First-principles data

When Ga3AlAs2Bi2 in Pm (-2% biaxial strain in the (001) plane) is calculated with PBE, the length of lattice vector a is 7.302 Å, the unit-cell edge length b is 4.215 Å, the lattice parameter c is 7.571 Å, the density is 6.051 g/cm³, the ⟨dNN⟩ is 2.557 Å and the shortest Al nearest-neighbour distance is 2.537 Å. When SbGa5As6 in P31m is calculated with PET-MAD-S 1.6 (machine-learned potential), the volume is 25 Å³/atom. We ran PBEsol on ordered In₀.₂₅Ga₀.₇₅As₀.₅Sb₀.₅ in Pm, monoclinic (-1% biaxial strain parallel to (001)) and found that its distance from Sb to its farthest first-shell neighbor is 2.780 Å and its εzz (z normal to the (001) plane) is 0.645 %. We ran PBE on Na₂O in Pn3̄m, cubic and found that its volume is 22 Å³/atom. Experiment gives Na2O (Fm-3m) a volume of 14.25 Å³/atom (diffraction). We ran WC on Mg₃Pb₃S₄Se₂ in Cm, monoclinic and found that its average electron effective mass is 0.30 m0. When CoPt in Pm-3m is calculated with MS2, the calculated energy band gap is 0.0 eV. Experiment gives CoPt (phase not stated) a band gap of 0 eV (metallic, no gap). When Sr2MnP2O9 in P21/m is calculated with r²SCAN, the largest atomic spin magnetic moment is 2.820 Bohr magnetons. We ran LDA on a sheet of TaWS2Te2 and found that its calculated energy band gap is 0.0 eV. When ZnTa2O6 in P42/mnm (-2.4% uniaxial strain along [110]) is calculated with PBE, the length of lattice vector a is 4.739 Å, the lattice parameter c is 9.358 Å, the density is 8.271 g/cm³, the ⟨dNN⟩ is 2.001 Å, the shortest O nearest-neighbour distance is 1.974 Å and the distance from O to its farthest first-shell neighbor is 2.184 Å. We ran PET-MAD-S 1.6 (machine-learned potential) on a two-dimensional (2D) nanosheet of ordered Hf₀.₅Zr₀.₅O₂ (uniaxial strain of +2% in the sheet plane, transverse to the shortest primitive vector, no Poisson relaxation) and found that its lowest optical phonon frequency at Γ (imaginary shown as negative) is 72.12 cm-1. We ran PBE on a two-dimensional (2D) nanosheet of Hf₃S₄Se₂ (in-plane εxx = εyy = -1.5%) and found that its hole eff. mass (directional harmonic avg.) is 0.212 m0, its energy relative to the unstrained structure is 6.063 meV per atom and its mean in-plane 2D stress (positive = tensile) is -1.456 N/m. We ran HSE06@PBE on HfS₃ in P2₁/m, monoclinic (ε_[001] = -3%, uniaxial) and found that its calculated smallest direct gap is 1.972 eV. In the lab, HfS3 (monoclinic ZrSe3-type, P21/m) shows a smallest direct gap of 2.3 eV (nanostructure, UV-vis-NIR absorption). We ran PBEsol on InScO3 in P63/mmc (on the lattice of InAlO3) and found that its ⟨dNN⟩ is 1.975 Å and its mean distance between the scandium site and the 5 closest atoms is 1.927 Å. We ran HSE06@PBE on Cs₂TlBiBr₆ in Fm3̄m, cubic (-2.25% biaxial strain parallel to (001)) and found that its calculated energy band gap is 1.9 eV. When TiSiN₂O in Cc, monoclinic (ε_[001] = -1%, uniaxial) is calculated with PBEsol, the volume is 14 Å³/atom. We ran r²SCAN on CuPt-ordered In₀.₅Ga₀.₅P in R3m, rhombohedral and found that its volume is 23 Å³/atom. When ScInGa₂O₆ in P3m1, trigonal (+1% biaxial strain parallel to (0001)) is calculated with GW (G0W0@PBE), the calculated smallest direct gap is 3.195 eV. When Si₇C₃ in R3m, rhombohedral (+1.5% biaxial strain parallel to (0001)) is calculated with PBE, the lattice parameter c is 43.69 Å, the density is 2.805 g/cm³, the ⟨dNN⟩ is 1.993 Å, the shortest C nearest-neighbour distance is 1.899 Å, the distance from C to its farthest first-shell neighbor is 1.996 Å and the εzz (z normal to the (0001) plane) is -0.908 %. We ran rVV10 on rock-salt GeSe and found that its volume is 24 Å³/atom. Experimentally, GeSe (Pnma) has a volume of 22.57 Å³/atom (diffraction). When wurtzite AlSb in P63mc is calculated with LDA, the polycrystalline transverse sound velocity is 2.690 km/s and the θD from elastic constants is 292.0 K. When AlSb (F-43m) is measured, the transverse speed of sound is 2.84 km/s. When AlSb (zincblende, F-43m) is measured, the Debye temperature is 292 K (300 K). We ran r²SCAN on Hf3SnO8 in P-4m2 and found that its length of lattice vector a is 3.562 Å, its lattice parameter c is 10.50 Å, its density is 9.752 g/cm³, its ⟨dNN⟩ is 2.040 Å, its shortest Hf nearest-neighbour distance is 2.036 Å and its distance from Hf to its farthest first-shell neighbor is 2.040 Å. We ran PBEsol on Ge2BiSbS5 in Cm and found that its avg. 1NN shell distance (S site) is 2.737 Å. We ran PBE on La₃TiAl₂O₉ in P4/mmm, tetragonal and found that its length of lattice vector a is 3.865 Å, its lattice parameter c is 11.60 Å, its density is 6.350 g/cm³ and its ⟨dNN⟩ is 2.070 Å. We ran PBE on La₂SSe₂ in P6̄m2, hexagonal (+2.4% biaxial strain parallel to (101̄0)) and found that its lowest optical phonon frequency at Γ (imaginary shown as negative) is -59.76 cm-1.